Task: estimate the HISS result for TiCoSi (No. 189) (+2.4% uniaxial strain along [11-20]).
Answer: cell volume per atom 12.5 Å³ per atom

Task: estimate the DFT (r2SCAN) result for MgCd₂Se₂Te (No. 36).
Answer: cell volume per atom 30.0 Å³ per atom

Q: What does DFT (r2SCAN) give for K₂AlTlI₆ (No. 146)?
A: The cell volume per atom is 43.1 Å³ per atom.

Q: What does SevenNet-0 (machine-learned potential) give for NiAuSn (No. 139)?
A: The cell volume per atom is 17.8 Å³ per atom.

Q: What does PET-OMat-S (machine-learned potential) give for SrNiRuSiGe (No. 20)?
A: The cell volume per atom is 18.2 Å³ per atom.

Q: What does PET-OMAD-S (machine-learned potential) give for LaRuZn (No. 187)?
A: The cell volume per atom is 20.9 Å³ per atom.

Task: estimate the SevenNet-0 (machine-learned potential) result for NbRhPtAg (No. 119).
Answer: cell volume per atom 16.1 Å³ per atom

When unstrained PdCu4 (P42/m) is measured, the volume is 12.44 Å³/atom (diffraction).
Q: What does MEAM (force field) give for PdCu₄ (No. 87) (+1.5% uniaxial strain along [001])?
A: The cell volume per atom is 12.0 Å³ per atom.

When BaFeO3 (R3m) is measured, the volume is 13.08 Å³/atom (293 K, diffraction).
Q: What does BEEF-vdW give for BaFeO₃ (No. 221)?
A: The cell volume per atom is 12.6 Å³ per atom.

Q: What does r2SCAN+SOC give for Hg₂Zn₃SSe₄ (No. 160) (+3.6% biaxial strain in the (11-20) plane)?
A: The cell volume per atom is 25.6 Å³ per atom.

Q: What does DFT-PBEsol give for In₂B₂PSb₃ (No. 160)?
A: The cell volume per atom is 23.2 Å³ per atom.

Q: What does rMS-RPBEl give for TaZnGaSi (I-4m2)?
A: The cell volume per atom is 14.9 Å³ per atom.